Simulation summary

Q: What does PET-OMat-S (machine-learned potential) give for SbNbO4 (Cmmm) (at a pressure of 12 GPa) (remark: without LO-TO splitting)?
A: The highest zone-center phonon is 617 cm-1.

Task: estimate the optB88-vdW result for Li4InH4 (I4/m).
Answer: calculated band gap 0.0 eV

Q: What does PBE give for Al6N5P (Cm)?
A: The volume is 12 Å³/atom.

Task: estimate the PBE result for Ru4NiSi10 (ruthenium nickel silicide) (I4/m).
Answer: formation energy -0.4 eV/atom

Task: estimate the PBE result for calcite-type scandium borate (R-3c).
Answer: elastic constant C33 196.1 GPa, elastic constant C44 72.95 GPa, Poisson's ratio (Hill average) 0.288, longitudinal speed of sound in a polycrystal 8.870 km/s, transverse speed of sound in a polycrystal 4.837 km/s and elastic Debye temperature 739.2 K

Task: estimate the PBEsol result for LiCaN (lithium calcium nitride) (Pnma) (+2% equibiaxial strain in (001), other strain components zero) (remark: without LO-TO splitting).
Answer: highest zone-center phonon 596 cm-1

Task: estimate the PBEsol result for scandium tantalate (ScTaO4) (P-4m2) (remark: doubtful).
Answer: electron effective mass 0.64 m_e

Q: What does PBE give for Ag3In3BiSb (silver indium bismuth antimonide) (Pmm2) (remark: doubtful: it includes the strain energy of another functional's geometry)?
A: The formation energy is 0.1 eV/atom.

Q: What does PBE+D3(BJ) give for ordered AlSe0.5S0.5 (R3m) (+2.4% equibiaxial strain in (0001), other strain components zero)?
A: The mean distance to the nearest neighbour is 2.408 Å, the shortest distance from Al to its first shell of neighbours is 2.364 Å and the longest distance from Al to its first shell of neighbours is 2.571 Å.

Task: estimate the PBE result for Sc2LaAlO6 (scandium lanthanum aluminum oxide) (R3).
Answer: electron effective mass 1.28 m_e

Q: What does GW (G0W0@PBE) give for boron nitride (BN) (P-6m2) (-0.5% [11-20] uniaxial strain)?
A: The calculated smallest direct gap is 5.930 eV.
In the lab, BN (hexagonal (h-BN), P63/mmc) shows a smallest direct gap of 6.45 eV (film, doped, 300 K, photocurrent excitation spectroscopy).

Q: What does LDA give for the Co-Cu compound Co3Cu2 (Immm) (-1.6% [100] uniaxial strain)?
A: The longest distance from Cu to its first shell of neighbours is 2.471 Å and the mean transverse strain is 0.524 %.

Q: What does LDA give for the Li-Ag compound LiAg3 (Cmmm)?
A: The formation energy is -0.1 eV/atom.

Q: What does HSE06 give for a two-dimensional (2D) nanosheet of gallium telluride (GaTe) (isotropic in-plane strain of +1.5%)?
A: The electron affinity is 3.5 eV.

Q: What does r2SCAN give for ZrMoN2 (zirconium molybdenum nitride) (R-3m)?
A: The density of states within about 0.2 eV of the Fermi level is 0.514 states/eV per atom and the mean Fermi velocity is 4.826 10⁵ m/s.

Task: estimate the PBE result for cubic scandium oxide.
Answer: electron effective mass 1.14 m_e